Calculated properties

compound  space group  case  functional  result  expt.
V4GaGe  P4/mmm  -1% biaxial strain in the (001) plane  HSE06 hybrid DFT  electronic density of states near the Fermi level (within about 0.2 eV) 0.405 states/eV per atom; E(ε) − E(0) 3.106 meV/atom; average in-plane stress (σxx + σyy)/2 (tensile > 0) -3.581 GPa  -
ZrGa2-type TiAl2  -  -  r2SCAN meta-GGA  electronic density of states near the Fermi level (within about 0.2 eV) 0.404 states/eV per atom; Drude ħω_p (rms average over x, y and z) 3.549 eV; ρ × λ (directional average) 19.54 10⁻¹⁶ Ω m²  -
Pd6Ge2Si  P-6  -  r2SCAN meta-GGA  electronic density of states near the Fermi level (within about 0.2 eV) 0.203 states/eV per atom  -
RuPt3  I4/mmm  on the lattice of RuIr3  DFT (PBEsol)  electronic density of states near the Fermi level (within about 0.2 eV) 1.201 states/eV per atom; average Fermi velocity 3.967 10⁵ m/s; Drude ħω_p (rms average over x, y and z) 6.806 eV; bare in-plane plasma frequency ωp,ab 7.456 eV; unscreened plasma frequency along c 5.271 eV; ρ × λ (directional average) 5.494 10⁻¹⁶ Ω m²  -
tetragonal Ag-Al compound Ag8Al  I4/mmm, #139  +1.5% equibiaxial strain in (110)  HISS  electronic density of states near the Fermi level (within about 0.2 eV) 0.232 states/eV per atom; E(ε) − E(0) 2.333 meV/atom; average in-plane stress (σxx + σyy)/2 (tensile > 0) 1.222 GPa  -
L12 VRh3  -  -2.4% strain applied along the [001] axis  DFT (PBEsol)  electronic density of states near the Fermi level (within about 0.2 eV) 0.590 states/eV per atom; average Fermi velocity 4.886 10⁵ m/s; E(ε) − E(0) 8.065 meV/atom; σ_uniaxial (tensile > 0) -8.176 GPa  -
orthorhombic cobalt arsenide Co5As  Cmmm, #65  -  r2SCAN meta-GGA  electronic density of states near the Fermi level (within about 0.2 eV) 0.850 states/eV per atom; spin polarisation in the vicinity of the Fermi level -52.50 %; maximum atom-resolved spin moment 1.848 Bohr magnetons  -
YNbGa  P4/nmm  on the lattice of YNbSi  OFR2  electronic density of states near the Fermi level (within about 0.2 eV) 0.663 states/eV per atom  -
CrB-type VB  Cmcm, #63  -0.8% strain applied along the [010] axis  HSE06 hybrid DFT  electronic density of states near the Fermi level (within about 0.2 eV) 0.207 states/eV per atom; average Fermi velocity 4.788 10⁵ m/s; E(ε) − E(0) 1.222 meV/atom; σ_uniaxial (tensile > 0) -5.728 GPa  -
Fe3Ge  Fm-3m  +3% biaxial strain in the (110) plane  r2SCAN meta-GGA  electronic density of states near the Fermi level (within about 0.2 eV) 0.671 states/eV per atom; average Fermi velocity 3.939 10⁵ m/s; spin polarisation in the vicinity of the Fermi level -46.31 %; maximum atom-resolved spin moment 2.761 Bohr magnetons; E(ε) − E(0) 9.123 meV/atom; average in-plane stress (σxx + σyy)/2 (tensile > 0) 3.567 GPa  unstrained Fe3Ge (Pm-3m): ordered moment = 2.2 μB (for Fe, by magnetisation measurements)
tetragonal Y-Rh-Al compound YRhAl5  P4/mmm, #123  -  vdW-DF-cx  electronic density of states near the Fermi level (within about 0.2 eV) 0.262 states/eV per atom  -
hexagonal molybdenum nitride MoN  P63/mmc, #194  -  optB86b-vdW  electronic density of states near the Fermi level (within about 0.2 eV) 0.391 states/eV per atom  -